DFT results

crystal & space group & case & method & result & experiment \\
\hline
HgZnS2 & P63mc & - & Stillinger-Weber (force field) & bulk modulus B_0 87 GPa & - \\
SnGeO4 & Pmn21, #31 & [100] axis strained uniaxially by +3% & DFT (PBEsol) & calculated direct band gap 0.781 eV & - \\
NaCl-type CsI & - & ε_biax = +3% in the (001) plane, all other strains zero & PET-MAD-S 1.6 (machine-learned potential) & lowest optical phonon frequency at Γ (imaginary shown as negative) 49.32 cm-1 & - \\
intermetallic W2IrPt & Pmm2, #25 & [010] axis strained uniaxially by +3% & DFT (PBEsol) & average DOS within approximately ±0.2 eV of the Fermi level 0.503 states/eV per atom; mean Fermi velocity ⟨v_F⟩ 5.323 10⁵ m/s; energy difference ΔE with respect to the unstrained lattice 22.86 meV atom⁻¹; longitudinal stress in uniaxial tension (+) or compression (−) 16.26 GPa & - \\
HfNbSe2Te2 & - & two-dimensional structure & PET-OMat-S (machine-learned potential) & heat of formation -0.83 eV per atom & - \\
lanthanum lead tin sulfide La2PbSnS6 & P21/c, #14 & [100] axis strained uniaxially by -1.2% & PET-OMat-S (machine-learned potential) & cell volume per atom 25.7 Å³/atom & - \\
AlB3N2P2 & Imm2, #44 & - & PBE+D3(BJ) & lowest optical phonon frequency at Γ (imaginary shown as negative) -38.21 cm-1; direction-averaged optical dielectric constant 7.534; static refractive index n(0) averaged over directions 2.745 & - \\
B2 YZn & Pm-3m & - & DFT (PBEsol) & cell volume per atom 21.8 Å³/atom & volume = 22.90 Å³/atom (diffraction) \\